First-principles data

| Crystal | Space group | System | experiment | Functional | Remark | Result |
|---|---|---|---|---|---|---|
| La3In2 intermetallic | I4/mmm, tetragonal | - | - | DFT-HSE06 | - | formation energy -0.5 eV/atom |
| Zr3AuAl3Si2 | P-62m | - | - | vdW-DF3-opt1 | - | volume 17 Å³/atom |
| Hf3Ni2IrCu3Al3 | Imm2, orthorhombic | - | - | DFT-HSE06 | - | volume 15 Å³/atom |
| Al3TiRh4 intermetallic | P4/mmm, tetragonal | - | - | DFT-HSE06 | - | lowest optical phonon at the zone centre (negative if imaginary) 132.4 cm⁻¹ |
| ordered In0.25Al0.75Sb | P-4m2, tetragonal | - | - | DFT-PBEsol | - | calculated smallest direct gap 0.922 eV |
| Sc2Au3Ag | P4mm | - | - | DFT-PBEsol | - | density of states within about 0.4 eV of the Fermi level 0.351 states/eV per atom |
| B2PSb | R3m, rhombohedral | +1% uniaxial strain along [11-20] | - | DFT-r2SCAN | - | calculated smallest direct gap 1.080 eV |
| CuAu-type CuInS2 | - | +3% biaxial strain in the (110) plane | unstrained CuInS2 (I-42d): highest zone-centre phonon = 328 cm⁻¹ (infrared spectroscopy) | DFT-PBEsol | without LO-TO splitting | highest zone-center phonon 297 cm-1 |
| LaNiON | Pmmm, orthorhombic | - | - | DFT-HSE06 | - | volume 13 Å³/atom |
| 1T-PdSe2 | P-3m1 | - | - | DFT (LDA) | - | density of states within about 0.2 eV of the Fermi level 0.415 states/eV per atom; mean Fermi velocity 5.999 10⁵ m/s |
| GeHf2SiSb2 | P-4m2, tetragonal | - | - | DFT-HSE06 | - | formation energy -0.6 eV/atom |
| InGaSbAs | Pm | - | - | SevenNet-l3i5 (machine-learned potential) | - | volume 30 Å³/atom |
| In3AlP3Bi | Cm | - | - | PET-OMat-S+D3(BJ) (machine-learned potential) | - | volume 27 Å³/atom |
| ordered BeS0.5Se0.5 | P-4m2, tetragonal | +1.6% uniaxial strain along [110], other dimensions held | - | DFT-HSE06 | - | calculated band gap 3.5 eV |
| Ge4MgSSe4 | R3m, rhombohedral | - | - | MACE-MPA-0 (machine-learned potential) | - | elastic constant C44 9.28 GPa; Poisson's ratio (Hill average) 0.292; longitudinal speed of sound in a polycrystal 3.131 km/s; transverse speed of sound in a polycrystal 1.696 km/s; elastic Debye temperature 199.9 K |
| B3Sb2P | Cmc21, orthorhombic | - | - | DFT-PBEsol | doubtful | static dielectric constant 12 |
| Ni5Sb (nickel antimonide) | Cmmm, orthorhombic | - | - | DFT-HSE06 | - | density of states within about 0.2 eV of the Fermi level 0.572 states/eV per atom |
| ordered In0.5Ga0.5Te | P3m1, trigonal | -2.4% biaxial strain in the (0001) plane | - | rVV10 | - | calculated smallest direct gap 0.201 eV |
| SnGe5S2Te4 | Cm, monoclinic | -2% uniaxial strain along [100] | - | PET-MAD-S 1.6 (machine-learned potential) | doubtful: the cells may differ in a second way, such as a distortion that only some of them made, so their differences needn't come from the stated change | lowest optical phonon at the zone centre (negative if imaginary) 27.00 cm⁻¹ |
| Pb2SnSiAs4 | I-4, tetragonal | - | - | DFT-r2SCAN | - | volume 28 Å³/atom |
| Rb5NaO2Te | P4/mmm, tetragonal | - | - | DFT-r2SCAN | - | volume 36 Å³/atom |
| Al5N2P3 | R3m, rhombohedral | - | - | BEEF-vdW | - | lowest optical phonon at the zone centre (negative if imaginary) 78.97 cm⁻¹ |
| LiFe2IO6 | R3, rhombohedral | - | - | CAM-B3LYP | - | magnetic moment 0.0 μB/atom |
| ordered CdCl1.5Br0.5 | Pmm2, orthorhombic | - | - | rVV10 | - | formation energy -1.2 eV/atom |